At the PET-MAD-S 1.6 (machine-learned potential) level, a neutral Ru vacancy in B2 TiRu (Pm-3m, No. 221) (32-atom simulation cell, Ru-rich chemical potentials) shows a formation energy of 2.62 eV.
At the SevenNet-0+D3(BJ) (machine-learned potential) level, BeHg3Zn2S6 (Cm, No. 8) shows a shear modulus (Hill average) of 17.58 GPa, a Young's modulus (Hill average) of 48.28 GPa and a Poisson's ratio (Hill average) of 0.373.
At the SevenNet-0 (machine-learned potential) level, SnGeTi2O8 (P3) shows a volume of 23.8 Å³/atom.
According to MACE-MPA-0 (machine-learned potential), a Cl dopant on a Se site (next to 3 Nb) in NbMoSe4 (P-6m2, No. 187) (1/16 substitution) (remark: doubtful: it includes the strain energy of another functional's geometry) has a substitution energy of -0.89 eV.
According to HSE06@PBE, a two-dimensional (2D) nanosheet of 3R-WS2 (R3m, No. 160) (2 layers thick) (remark: doubtful) has an ionization energy of 5.52 eV. Measurements on WS2 (R3m) find an ionisation energy of 5.74 eV (film, 1 layer).
According to DFT (r2SCAN), a neutral Se vacancy (3-fold site) in GaTa4Se8 (F-43m, No. 216) (cell size N_atoms = 26) has a density of states within about 0.4 eV of the Fermi level of 0.320 states/eV per atom.
According to r²SCAN+D3(BJ), In6Te3Se2S (P3m1, No. 156) has a formation energy of -0.54 eV/atom.
At the DFT (PBE) level, an Al dopant on a Si site in SiGe (P3m1, No. 156) (1/18 substitution) (remark: doubtful) shows a substitution energy of 0.31 eV.